First-principles data

Compound  Symmetry  System  Method  Remark  Result  experiment
intermetallic Hf₂Co  I4/mcm  -  HSE06  -  volume 17.9 Å³ per atom  -
zirconium titanium lead oxide ZrTiPbO₂  Cmcm  -  MACE-MPA-0 (machine-learned potential)  -  formation energy -1.99 eV per atom  -
ZrAuZn  I4mm  -  r2SCAN  -  elastic constant C13 118.5 GPa; elastic constant C33 154.7 GPa; elastic constant C44 68.77 GPa; Drude plasma energy (mean over directions) 5.220 eV; Drude plasma energy (in the basal plane) 5.280 eV; Drude plasma energy (along c) 5.096 eV  -
LaCd  Cmcm  -  SG4  -  density of states within about 0.2 eV of the Fermi level 0.997 states/eV per atom; mean Fermi velocity 3.489 10⁵ m/s; shear modulus (Hill average) 17.30 GPa; Young's modulus (Hill average) 45.22 GPa; Poisson's ratio (Hill average) 0.307; longitudinal speed of sound in a polycrystal 2.897 km/s  -
CdY2Ag  P4/mmm  +2.4% biaxial strain in the (001) plane  optB86b-vdW  -  volume 24.9 Å³ per atom  -
intermetallic AuCuGaAl  Cmme  -  PBEsol  -  density of states within about 0.2 eV of the Fermi level 0.258 states/eV per atom  -
lead tin sulfide Pb₃SnS₄  Amm2  +1.6% biaxial strain in the (001) plane  rVV10  -  lowest optical phonon at the zone centre (negative if imaginary) -64.06 cm⁻¹  -
Pb₅S₅SnTe  P3m1  -2% biaxial strain in the (11-20) plane  rVV10  -  volume 28.6 Å³ per atom  -
Au2In2BiSb  P-4m2  -  HSE06  -  formation energy -0.10 eV per atom  -
Pb2Ga2O5  Ima2  -  WC  doubtful: it includes the strain energy of another functional's geometry  formation energy -1.42 eV per atom  -
O₅SbV  P4/nmm  -  PBEsol+U+D3(BJ)-ATM  doubtful: it relaxed to a cell whose proportions differ from the given one's by over 8%  lowest optical phonon at the zone centre (negative if imaginary) -100.6 cm⁻¹; mean electronic relative permittivity 5.420; long-wavelength refractive index (mean over directions) 2.328  -
intermetallic TaAgGa₂  P4/mmm  -  OFR2  doubtful  mean Fermi velocity 6.587 10⁵ m/s  -
iron niobium fluoride FeNbF₆  Fm3̄m  +0.5% biaxial strain in the (001) plane  PBEsol  without LO-TO splitting  highest zone-center phonon frequency 549 cm⁻¹  -
intermetallic MgGa  Pm3̄m  -  HISS  -  calculated band gap 0.00 eV  -
Ba2Sr2Ag  P4/mmm  -  r2SCAN  -  density 3.460 g/cm³; mean distance to the nearest neighbour 3.475 Å; lattice constant a 6.387 Å; lattice constant c 6.562 Å; mean distance from the Ag site to its 6 nearest neighbours 3.223 Å  -
magnesium sulfide MgS  P4₂/mnm  at 6 GPa  PET-OMat-S (machine-learned potential)  -  volume 16.6 Å³ per atom  MgS (Fm-3m) at ambient pressure: volume = 17.61 Å³/atom (diffraction)
H₂TeTi  Cm  -  MS-PBEl  -  density of states within about 0.4 eV of the Fermi level 0.266 states/eV per atom  -
AsSe₃Tl₃  R3m  at 0.5 GPa  r2SCAN  -  lowest optical phonon at the zone centre (negative if imaginary) 18.82 cm⁻¹  -
silver cobalt silicide Ag₃Co₄Si₄  I4̄3m  -  PBEsol  -  formation energy -0.12 eV per atom  -
ZnSiPSb  Cc  +1.5% biaxial strain in the (001) plane  HISS+SOC  -  calculated band gap 1.47 eV  -
titanium tungsten boride Ti₂WB₂  P4/mbm  -  r2SCAN  -  density 8.708 g/cm³; mean distance to the nearest neighbour 2.177 Å; lattice constant a 6.019 Å; lattice constant c 3.171 Å; mean distance from the Ti site to its 6 nearest neighbours 2.395 Å  -
zirconium hafnium niobium selenide Zr₂HfNbSe₈  C2/m  +2% biaxial strain in the (100) plane  LDA  -  density of states within about 0.4 eV of the Fermi level 0.378 states/eV per atom  -
indium antimonide InSb  P4/nmm  -  HSE06+D3(BJ)  -  density of states within about 0.2 eV of the Fermi level 0.152 states/eV per atom  -
ordered CdS₀.₂₅Se₀.₂₅Te₀.₅  Cm  -  HSEsol  -  calculated band gap 0.90 eV  -